Calculations on ordered MgGe0.5Si0.5N2 (space group Pc) ([100] axis strained uniaxially by -1%) with PBEsol+D3(BJ) yield a calculated minimum vertical band gap of 3.759 eV.
With HSE06@PBE, we obtain for CsRbCd2F6 (space group Fm-3m) (-1% uniaxial strain along [111]) a calculated minimum vertical band gap of 5.101 eV.
With PBE+D3(BJ), we obtain for ordered NaSbTe0.5Se1.5 (space group Pm) (biaxially strained by -3% in the (001) plane, cell otherwise fixed) a calculated minimum vertical band gap of 1.084 eV.
With HSE06, we obtain for zinc-blende ZnO a calculated minimum vertical band gap of 2.292 eV. As measured, it has a band gap of 3.27 eV (zinc blende).
With LDA, we obtain for In3GaSe3S (space group P3m1) (at 4 GPa) a calculated minimum vertical band gap of 0.451 eV.
With GFN1-xTB (tight binding), we obtain for ordered Sn0.2Si0.1Ge0.7C (space group C2) a calculated minimum vertical band gap of 2.380 eV.
With HSE06@PBE, we obtain for AlTaO4 (space group P2/c) a calculated minimum vertical band gap of 5.767 eV.
Calculations on TiLi2TeO6 (space group R3) with revTPSS yield a calculated minimum vertical band gap of 2.944 eV. Measurements on TiLi2TeO6 (Pnn2) find a band gap of 3.67 eV.
Calculations on ordered Ge0.5Si0.5O2 (space group P21) with LDA yield a calculated minimum vertical band gap of 4.052 eV.
Calculations on 4H-silicon carbide (space group P63mc) with vdW-DF yield a calculated minimum vertical band gap of 3.581 eV. As measured, SiC (cubic, F-43m) has a smallest direct gap of 6.0 eV (300 K).
With GW (G0W0@PBE), we obtain for SnPtS4 (space group P2/m) (-1% biaxial strain in the (001) plane) a calculated minimum vertical band gap of 1.772 eV.
Calculations on cubic barium fluoride (space group Fm-3m) with HSE06 yield a calculated minimum vertical band gap of 8.629 eV. In the lab, it shows a smallest direct gap of 11.0 eV (fluorite, single crystal, Γ15-Γ1 interband transition, above exciton peak, reflection spectra).